Computed values

| Formula | Symmetry | System | Functional | Remark | Result | measured |
|---|---|---|---|---|---|---|
| Sc₂PbTe | R3̄m | - | r²SCAN+rVV10 | - | magnetic moment per atom 0.00 μ_B/atom | - |
| V₃SCl₇ | P3m1 | - | r²SCAN+rVV10 | - | theoretical density 3.07 g/cm^3; energy relative to competing phases 16 meV atom⁻¹; cohesive energy (E_coh) 4.07 eV atom⁻¹ | - |
| crednerite CuMnO₂ | - | - | Boltzmann equation in r²SCAN+U | without scattering by spins | r2SCAN+U Boltzmann-transport phonon thermal conductivity anisotropy factor (highest/lowest direction) at T = 300 K 3.00; smallest principal value of the lattice thermal conductivity tensor at 300 K from the Boltzmann transport equation with r²SCAN+U 10.38 W/m-K; κ_l,avg (300 K, phonon BTE, r2SCAN+U) 23.48 W/m-K; average κ_lat (r2SCAN+U, 300 K, grain size 50 nm) 10.2 W/m-K | - |
| monoclinic aluminum niobate | C2/m | - | Boltzmann equation in r²SCAN | - | Wigner coherence term as a fraction of the total lattice thermal conductivity at 300 K (r2SCAN, Boltzmann transport) 2.35 %; max/min LTC anisotropy at 300 K (DFT-r2SCAN + BTE) 1.44; lattice thermal conductivity along the least conductive direction at 300 K (BTE, r2SCAN) 14.72 W/m-K; average phonon broadening relative to mode frequency at 300 K from the BTE with the r2SCAN functional 1.32 %; r2SCAN direction-averaged lattice thermal conductivity κ_L at 300 K 17.1 W/m-K | thermal conductivity = 2 W/(m K) (polycrystal, 90.6% dense, 298 K, laser flash with DSC heat capacity) |
| Sr₂Sc₂Sn₂O | I4/mmm | - | r²SCAN+rVV10 | - | bulk modulus B 58 GPa | - |
| TcZnSn4 | I4/mcm | - | r²SCAN | - | magnetic moment per atom 0.00 μ_B/atom | - |
| Cs₃Au₆Tl₅ | Immm | - | r²SCAN | - | formation energy per atom -0.20 eV atom⁻¹ | - |
| BeZnSi₂As₄ | I4̄ | - | HSE | - | computed smallest direct gap 1.77 eV; theoretical density 4.42 g/cm^3; energy relative to competing phases 13 meV atom⁻¹ | - |
| Ta₂NiAs | P2₁/m | (012) surface plane, NM calculation | r²SCAN+rVV10 | - | workfunction 4.40 eV | - |
| La₂Zn₅Pb | Cmcm | - | r²SCAN | - | formation energy per atom -0.48 eV atom⁻¹ | - |
| Sr₂CuGa₇ | P4mm | - | r²SCAN | - | G 29 GPa; Young's modulus 75 GPa | - |
| SbAsS₃ | Pnma | - | HSE06+D3 | - | computed smallest direct gap 1.27 eV; theoretical density 4.51 g/cm^3; energy relative to competing phases 28 meV atom⁻¹ | SbAsS3 (getchellite, P21/c): density = 3.92 g/cm³ |
| Sr₂CuIn₃ | Cm | - | r²SCAN, with independent particles | - | 248 nm k value of the film 1.91; Re(ñ) of the film at 248 nm 1.09 | - |
| MgPdBi | F4̄3m | - | G₀W₀@r²SCAN | - | excited-electron lifetime at 2 eV from one-shot GW 13.8 fs; G0W0 electron inelastic mean free path at 2 eV 9.6 nm; G0W0 electron inelastic mean free path at 5 eV 2.7 nm; quasihole lifetime at 2 eV from one-shot GW 6.2 fs; inelastic scattering length of holes at 2 eV in the G0W0 approximation 3.4 nm | - |
| Cs₂SnTe₅ | I4/mcm | (101) surface plane | r²SCAN+rVV10 | may be polar | surface energy per unit area 0.36 J/m2 | - |
| Mg₃Ag | P6₃/mmc | (202̄1) surface plane | r²SCAN | - | workfunction 3.90 eV | - |